Task: estimate the r²SCAN0 result for Ca16LaO48Zr15 in No. 2 (remark: the magnetic order is undecided).
Answer: net spin moment 0.01 μB per atom

Q: What does r²SCAN+rVV10 give for Be4CdTe5 (120) in No. 82?
A: The surface energy per unit area is 0.51 J/m^2.

Task: estimate the r²SCAN+rVV10 result for BaBiCa in No. 139.
Answer: shear modulus 21 GPa and modulus of elasticity 52 GPa

Q: What does DFT-r2SCAN give for BLaN2 in No. 2?
A: The high-frequency dielectric constant ε∞ (r2SCAN) is 6.25.

Q: What does r²SCAN+rVV10 give for Al5Mg in No. 191?
A: The ΔHf is 0.14 eV/atom.

Experiment gives Sb2SeTe2 (R-3m) a volume of 30.32 Å³/atom (302 K, diffraction).
Q: What does r²SCAN+D4 give for tetradymite-type Sb2SeTe2?
A: The V/N is 31.3 Å3/atom.

Task: estimate the r²SCAN+rVV10 result for the (11-2) surface of LaBiO4 in P21/c (remark: perhaps lowered by a distortion).
Answer: surface energy per unit area 0.99 J/m^2

Task: estimate the DFT-r2SCAN result for AgS4TlZn2 in No. 121.
Answer: mass density 5.29 g cm⁻³, energy above the lowest-energy combination of other phases 27 meV/atom and atomisation energy per atom 3.04 eV/atom

Q: What does DFT-r2SCAN give for Br_{i} in pyrochlore Gd2O7Ru2?
A: The change in cell volume induced by one extra bromine atom is 22.9 Å3 and the M_tot(host cell + one Br atom) − M_tot(host cell) is 1 μB.

Task: estimate the DFT-r2SCAN result for CsGaO2 in Fd-3m.
Answer: K0 92 GPa

Q: What does G0W0@r²SCAN, before the exciton give for LaAsO3 in P21/m?
A: The computed Eg (G0W0, no excitonic correction) is 4.88 eV.

Q: What does DFT-r2SCAN give for Co4In3Sn in No. 166?
A: The ΔHf is 0.18 eV/atom.

Q: What does r²SCAN, over all directions give for SiTe in No. 36?
A: The effective mass of electrons is 0.23 m₀.

Task: estimate the r²SCAN+rVV10 result for KSb2Se4 in No. 2.
Answer: mass density 4.85 g cm⁻³, energy above the lowest-energy combination of other phases -3 meV/atom and atomisation energy per atom 3.04 eV/atom

Q: What does HSE06, as a correction to r²SCAN+rVV10 give for Ga4GeSb2Te (102) in No. 82 (against: water)?
A: The HSE06 ionisation potential (IP) is 4.81 eV and the HSE06 electron affinity is 3.75 eV.

Task: estimate the r²SCAN+D4 result for Sb4Se3 in No. 166.
Answer: net spin moment 0.00 μB per atom